First-principles data

According to r2SCAN+D3(BJ), bismuth(III) selenide in P-3m1 has a formation enthalpy of -0.43 eV atom⁻¹. Experiment gives Bi2Se3 (R-3m) a formation enthalpy of -139 kJ/mol (at 298 K, by electromotive force measurements). At the DFT-r2SCAN level, Rh5Co in P2/m (↑↑ spin arrangement) shows a largest single-site spin moment (m_max) of 2.301 Bohr magnetons. According to DFT-HSE06, NbIr2Al in Fm-3m has a computed band-gap energy of 0.00 eV. At the DFT-PBEsol level, InNbPt2 in P4/mmm (remark: doubtful) shows an avg. Fermi velocity vF of 4.218 10⁵ m/s. At the HSE12 level, PbCd4Se5 in Imm2 ([001] axis strained uniaxially by -1.5%) shows a computed band-gap energy of 2.16 eV. According to rigid-ion Morse (force field), karrooite (MgTi2O5) in Cmcm (-0.8% biaxial strain in the (010) plane) has a volume per atom of 11.5 Å³/atom. Experimentally, unstrained MgTi2O5 (Cmcm) has a volume of 11.37 Å³/atom (diffraction). According to DFT-PBEsol, chromium(II) oxide in P42/mmc ((001)-plane biaxial strain: -1.6%) has a computed band-gap energy of 0.32 eV. According to DFT-r2SCAN, Hg3Zn4Te7 in R3m has a volume per atom of 31.5 Å³/atom. According to PBEsol+DMFT, CoMn in P4/mmm (constrained to the IrMn lattice) has a largest lasting magnetic moment of any d shell in the paramagnetic regime of 3.303 Bohr magnetons and a highest instantaneous on-site magnetic moment of the d electrons of 3.526 Bohr magnetons. At the SevenNet-0 (machine-learned potential) level, NbMo2CrN2 in P4mm ((001)-plane biaxial strain: +3%) shows a volume per atom of 12.3 Å³/atom. According to DFT-r2SCAN, Mo3RuIrPt in Amm2 (at 4 GPa) has a volume per atom of 14.7 Å³/atom. According to DFT-r2SCAN, Li2MgNi3H9 in P-3m1 ((0001)-plane biaxial strain: -1.5%) has an electronic density of states near the Fermi level (within about 0.4 eV) of 0.130 states/eV per atom, a strain-induced change in total energy of 1.801 meV/atom and a mean in-plane stress σ∥ (positive = tensile) of -2.762 GPa. According to DFT (LDA), C2Cl4N3P in Cmcm (at 2 GPa) has a computed band-gap energy of 3.42 eV. At the r2SCAN+rVV10 level, Sr in Im-3m (-1.5% biaxial strain in the (111) plane) shows an electronic density of states near the Fermi level (within about 0.2 eV) of 1.381 states/eV per atom, an avg. Fermi velocity vF of 2.822 10⁵ m/s, a strain-induced change in total energy of 2.281 meV/atom and a mean in-plane stress σ∥ (positive = tensile) of -0.469 GPa. According to DFT-r2SCAN, Nb5Te4 in I4/m ([001] axis strained uniaxially by +3%) has a lattice parameter along the a axis of 10.30 Å, a length of lattice vector c of 3.817 Å, a ρ_calc of 8.003 g/cc, a mean nearest-neighbor separation of 2.837 Å, a distance from niobium to the closest atom in its first coordination shell of 2.828 Å and a maximum first-shell Nb–neighbour separation r_max of 3.002 Å. Experimentally, unstrained Nb5Te4 (Ti5Te4 type, I4/m) has a = 10.231, c = 3.719 Å. At the r2SCAN+D3(BJ) level, Bi4Ge3O12 in I4/mmm (+1.5% uniaxial strain along [110]) shows an energy at which optical absorption first reaches 10 per micrometre of 4.126 eV, a R at 589 nm of 18.56 %, a refractive index at 589 nm of 2.514, an Im(ñ) at 589 nm of 0.000, a refractive index at 193 nm of 2.455 and an Im(ñ) at 193 nm of 1.634. In experiments on unstrained Bi4Ge3O12 (phase not stated), the refractive index is 2.15 (scintillator, emission peak 480 nm). At the TASK level, HgPb4S5 in R-3m shows an electron effective mass of 0.44 m0. At the DFT-PBEsol level, Ru4Co2MnNi in Amm2 (remark: without LO-TO splitting) shows a highest-frequency Γ mode without LO–TO splitting of 284 cm-1. At the DFT (LDA) level, Ga2AlAs3 in I-4m2 ((001)-plane biaxial strain: +2.4%) shows a strain-induced change in total energy of 8.392 meV/atom and a mean in-plane stress σ∥ (positive = tensile) of 2.607 GPa. At the rVV10 level, TaV2WTe8 in Imm2 (constrained to the TaNb2WTe8 lattice) shows a net magnetic moment μ of 0.16 Bohr magnetons per atom. At the DFT-r2SCAN level, VWO4 in Pmc21 shows a net magnetic moment μ of 0.34 Bohr magnetons per atom. According to DFT-r2SCAN, Nb3Cr3Ge2 in R32 has an electronic density of states near the Fermi level (within about 0.2 eV) of 0.487 states/eV per atom. At the PET-OMat-S (machine-learned potential) level, Cd4Zn2S3Te3 in Cm shows a volume per atom of 28.7 Å³/atom. At the HISS+SOC level, La4PdAg3 in Pmm2 ((001)-plane biaxial strain: -1.5%) shows an electronic density of states near the Fermi level (within about 0.2 eV) of 0.722 states/eV per atom, a strain-induced change in total energy of 1.867 meV/atom and a mean in-plane stress σ∥ (positive = tensile) of -0.676 GPa. According to MGGAC, Au2InGaS4 in P2221 has an electron effective mass of 0.11 m0. According to r2SCAN+rVV10, PbSiOSe2 in P212121 has an electron effective mass of 0.49 m0. At the DFT-r2SCAN level, Ag2ZnSnS4 in P2 shows a formation enthalpy of -0.37 eV atom⁻¹. According to DFT-HSE06, Sn2S3 in R-3m has a computed direct gap Eg,dir of 0.864 eV. At the vdW-DF2 level, Sc3NiZn2 in P-3m1 (at 12 GPa) shows an electronic density of states near the Fermi level (within about 0.2 eV) of 0.707 states/eV per atom. At the HSE06+D3 level, C6H12Cl2HgN4Te3 in P-1 shows a computed band-gap energy of 2.66 eV. According to DFT-HSE06, ordered Sn1.5Si1.5N4 in C2 ([001] axis strained uniaxially by +0.5%) (remark: doubtful) has a hole conductivity effective mass (directional harmonic mean) of 1.492 m0. According to vdW-DF3-opt1, Y4AlS3 in I4/mmm (constrained to the Y4InS3 lattice) has an electronic density of states near the Fermi level (within about 0.2 eV) of 0.297 states/eV per atom.